Calculated properties

1. monoclinic TlBiTe₂ [C2/m]: r2SCAN+rVV10 volume 34.3 Å³/atom
2. tetragonal Rb₂PdI₅ [P4/mmm]: r2SCAN+rVV10 volume 42.1 Å³/atom
3. orthorhombic La₃Sn₃As₂ [Cmcm]: r2SCAN volume 29.0 Å³/atom
4. rhombohedral NaLi₂Zn₃P₃ [R3m], spin polarization neglected: r2SCAN+rVV10 volume 15.6 Å³/atom
5. triclinic Ag₂FeTeO₆ [P1]: r2SCAN volume 12.9 Å³/atom
6. Si16Sb8As30Te9 [P-3]: r2SCAN+rVV10 volume 26.6 Å³/atom
7. WTc3N4Cl8 [C2]: r2SCAN volume 21.0 Å³/atom
8. tetragonal Mo₄NiSiB₂ [I4/mcm]: r2SCAN volume 11.9 Å³/atom
9. Nb3Ru5B2 [P4/mbm]: PBE volume 13.4 Å³/atom
10. Ni3Ti-type TiPt₃: r2SCAN volume 15.1 Å³/atom; vs measured: TiPt3 (P-3m1): volume 14.61 Å³/atom (diffraction)
11. tetragonal CrAsO₄ [I4₁md]: r2SCAN volume 9.6 Å³/atom
12. CsBaP7 [P21/m]: r2SCAN+rVV10 volume 30.7 Å³/atom
13. hexagonal Y₂ZrO₂S₂ [P6₃/mmc]: r2SCAN volume 17.0 Å³/atom
14. cubic Tl₆PtI₄ [Im-3m]: r2SCAN+rVV10 volume 40.2 Å³/atom
15. tetragonal MgNiN [P4/mmm]: r2SCAN volume 11.4 Å³/atom
16. Rb5Au4O8F [Pmmm]: r2SCAN volume 17.4 Å³/atom
17. monoclinic BeMnCrO₄ [P2₁/c]: r2SCAN+U volume 9.2 Å³/atom
18. tetragonal AgGaI₄ [P-42c]: r2SCAN+rVV10 volume 37.9 Å³/atom
19. Mo9P [P4/m]: PBE volume 15.3 Å³/atom
20. tetragonal BaAu₂Ge₂ [I4/mmm]: r2SCAN volume 23.3 Å³/atom
21. tetragonal W₂NiB₂ [P4/mbm]: r2SCAN volume 10.3 Å³/atom
22. tetragonal Cs₂CdO₂ [I4/mmm]: PBE volume 29.9 Å³/atom
23. CaCuO2Br [Cmcm]: r2SCAN+rVV10 volume 16.9 Å³/atom
24. tetragonal TlCrOF₂ [P4/mmm]: r2SCAN volume 12.9 Å³/atom